At the r²SCAN level, YAgSi in P-62m shows a formation energy from the elements of -0.66 eV/atom.
At the r²SCAN level, Cu2Ni in Cmcm shows a formation energy from the elements of 0.04 eV/atom.
At the MACE-MPA-0 (machine-learned potential) level, Au4Ag4Sn in I4/mmm shows a c44 of 27.23 GPa, a ν_VRH of 0.410, a longitudinal acoustic velocity (polycrystalline average) of 2.934 km s⁻¹, an aggregate shear-wave velocity VS of 1.145 km s⁻¹ and a Debye temperature (elastic) of 145.7 K.
According to r²SCAN, Ti5CrMn6 in Immm (-1.5% uniaxial strain parallel to [010]) has a d_max from Ti to its first coordination shell of 2.946 Å and an avg. transverse strain εT of 0.358 %.
At the r²SCAN level, Zr5Ru4Co in P4/mmm (under an applied pressure of 6 GPa) shows a unit cell dimension a of 3.222 Å, a c-axis lattice parameter of 15.91 Å, a mass per unit volume of 9.240 g/cm³, a ⟨dNN⟩ of 2.772 Å, a minimum first-shell distance around Zr of 2.736 Å and a d_max from Zr to its first coordination shell of 3.222 Å.
At the PET-OMAD-S (machine-learned potential) level, Mo2V2C3 in R3m (under an applied pressure of 4 GPa) shows an atomic volume of 10.1 Å³/atom.
According to GGA-PBEsol, scheelite-type NaO4I in I41/a (+1% biaxial strain in the (001) plane) has a static relative permittivity of 9.4. In experiments on unstrained NaO4I (scheelite structure, I41/a), the static permittivity is 6.3 (polycrystal, 298 K).
At the GW (G0W0 from PBE) level, β-InSe (under +1.2% shear between [1-100] and [11-20]) shows a theoretical Eg (direct) of 1.219 eV. Measurements on unstrained InSe (P63/mmc) find a band gap of 1.34 eV (single crystal, 17 K, optical absorption edge).
According to GGA-PBEsol, Ag3Sn in P63/mmc (-1.6% (10-10) biaxial strain) has an atomic volume of 18.0 Å³/atom. Experiment gives unstrained Ag3Sn (Pmmn) a volume of 18.49 Å³/atom (diffraction).
According to GGA-PBEsol, CrMnRh4Al2 in P4/mmm has an atomic volume of 13.3 Å³/atom.
According to r2SCAN+rVV10, Mg2ScHg in I4/mmm has a N(E) within ~0.2 eV of EF of 0.367 states/eV per atom.
According to GGA-PBEsol, beta-USi2 in P6/mmm (+2% (10-10) biaxial strain) has a magnetic moment per atom of 0.53 Bohr magnetons per atom.
At the HSE06+D3 level, N in Cmcm shows a d_max from N to its first coordination shell of 1.102 Å.
At the PBEsol+DMFT level, ZrCoSi in P63mc shows a theoretical bandgap of 0.00 eV.
According to HSE12s, Ir2Pb5 in C2/c (fixed Ir2In5 cell) has a N(E) within ~0.4 eV of EF of 0.435 states/eV per atom.
At the GGA-PBEsol level, TiZnCd2 in P4/mmm (remark: doubtful: differences from other cells or methods may come from unequal k-meshes, smearings or other settings) shows a Voigt–Reuss–Hill shear modulus of 37.12 GPa, a VRH-averaged elastic modulus E of 98.71 GPa, a c11 of 119.1 GPa, a c12 of 97.87 GPa, a c13 of 75.78 GPa and a c33 of 132.7 GPa.
At the r²SCAN level, ordered In0.625Al0.375P0.125Sb0.875 in Pmm2 shows an atomic volume of 31.6 Å³/atom.
According to OFR2, Mo5Al2C2N in R-3m has a N(E) within ~0.2 eV of EF of 0.836 states/eV per atom.
At the GGA-PBEsol level, AgAuZnSiS4 in I-4 (+2% biaxial strain in the (001) plane) shows a strain energy of 3.078 meV/atom and an average in-plane stress (σxx + σyy)/2 (tensile > 0) of 1.249 GPa.
At the GGA-PBEsol level, Cr3Au7 in C2/m (remark: not the ground state) shows a N(E) within ~0.2 eV of EF of 0.586 states/eV per atom, a spin polarisation in the vicinity of the Fermi level of 36.95 % and a maximum site-projected spin moment of 3.730 μB.
According to r²SCAN, WCo3Si5 in I-4m2 (+1.6% (001) biaxial strain) has an atomic volume of 13.4 Å³/atom.
At the HSE level, SrRuO3 in P63mc shows an atomic volume of 13.6 Å³/atom. Experimentally, SrRuO3 (Pnma) has a volume of 12.08 Å³/atom (diffraction).
At the GGA-PBEsol level, SrCu2SnSb2 in P-3m1 shows a c33 of 55.84 GPa, a c44 of 28.68 GPa, a ν_VRH of 0.313, a longitudinal acoustic velocity (polycrystalline average) of 3.654 km s⁻¹, an aggregate shear-wave velocity VS of 1.906 km s⁻¹ and a Debye temperature (elastic) of 220.4 K.
At the vdW-DF3-opt2 level, WNb3C2N2 in P3m1 shows an atomic volume of 10.9 Å³/atom.